First-principles data

Formula & Symmetry & Case & experiment & Functional & Result \\
\hline
Rb$_{2}$LiFeF$_{6}$ & No. 225 & - & - & r²SCAN+U & elastic shear modulus 23 GPa; tensile modulus 59 GPa \\
GeTe (germanium(II) telluride) & No. 36 & - & GeTe (R3m): formation enthalpy -49.6 kJ/mol (at 298 K) & r²SCAN+rVV10 & E$_{f}$ -0.04 eV atom⁻¹ \\
Ba$_{3}$Zn$_{6}$Si$_{4}$TeO$_{20}$ & No. 12 & - & - & r²SCAN+U, scaled to measurement & Mn²⁺ emission energy (r2SCAN+U) 1.52 eV \\
FeCoSn$_{4}$ & No. 97 & - & - & DFT-r2SCAN & mass per unit volume 8.58 g/cm³; energy relative to the most stable decomposition products 213 meV per atom; atomization energy per atom 3.60 eV atom⁻¹; density of states at the Fermi energy 0.43 per eV per atom \\
Ta$_{8}$B$_{11}$ & No. 44 & - & - & DFT-r2SCAN & magnetization M 0.00 μ_B/atom \\
GeAs2Se4 & R-3m & interstitial Ni & - & r²SCAN+rVV10, against HSE06's band edges & E$_{C}$ − E$_{D}$ 0.66 eV; deepest defect level measured from the nearest band edge 0.17 eV \\
GdAl$_{4}$ (013) & No. 74 & - & - & DFT-r2SCAN & work function φ 3.96 eV \\
Y$_{3}$NiPt (100) & No. 11 & NM calculation & - & DFT-r2SCAN & γ$_{surf}$ 0.92 J/m2 \\
Mn3Co2 & R-3m & - & - & DFT-r2SCAN & formation energy of the most stable exchange antisite pair 0.49 eV \\
TlHoS$_{2}$ & No. 166 & - & - & r²SCAN+rVV10 & bulk elastic modulus 54 GPa \\
ZrSBr & No. 59 & - & - & r²SCAN+rVV10 & elastic shear modulus 29 GPa; tensile modulus 68 GPa \\
BaSi$_{2}$B$_{2}$O$_{8}$ & No. 62 & - & - & DFT-r2SCAN & magnetization M 0.00 μ_B/atom \\
Ti2Ni-type Mg$_{2}$Pd & - & - & - & DFT-r2SCAN & bulk elastic modulus 75 GPa \\
Zr$_{4}$PdGa (112) & No. 124 & - & - & DFT-r2SCAN & work function φ 3.77 eV \\
AsTeSe & C2/m & (20-1) surface & - & r²SCAN+rVV10 & VBM depth below vacuum 4.81 eV \\
Ba$_{3}$BiN & No. 194 & - & - & DFT-r2SCAN & elastic shear modulus 14 GPa; tensile modulus 36 GPa \\
Fe3Rh4Ge & P4/mmm & - & - & DFT-r2SCAN & elastic shear modulus 87 GPa; tensile modulus 229 GPa \\
CsGaS$_{2}$-mC16 (010) & No. 15 & - & - & r²SCAN+rVV10 & VBM depth below vacuum 4.92 eV \\
In7AlBi8 & F-43m & - & - & r²SCAN+rVV10 & elastic shear modulus 17 GPa; tensile modulus 46 GPa \\
LaIr2Zn2 & I4/mmm & - & - & DFT-r2SCAN & E$_{f}$ -0.53 eV atom⁻¹ \\
Mg$_{7}$MnTa$_{16}$O$_{48}$ & No. 69 & - & - & DFT-HSE06 & E$_{f}$ -2.95 eV atom⁻¹ \\
cadmium metagermanate ilmenite & - & - & - & r²SCAN+U & magnetization M 0.00 μ_B/atom \\
Pd$_{2}$Sb & No. 139 & - & - & DFT-r2SCAN & atomic volume 17.3 Å³/atom \\
Mg$_{5}$Ag$_{3}$ & No. 140 & - & - & DFT-PBEsol & magnetization M 0.00 μ_B/atom \\